cubic cadmium fluoride, under uniaxial strain of -2% in the [001] direction by GGA-PBEsol → atomic volume 12.8 Å³ per atom; vs measured: unstrained CdF2 (Fm-3m): volume = 13.03 Å³/atom (diffraction)
CuAu-ordered Ga0.5Al0.5As [P-4m2], under uniaxial strain of -3.6% in the [001] direction by GGA-PBEsol → atomic volume 22.5 Å³ per atom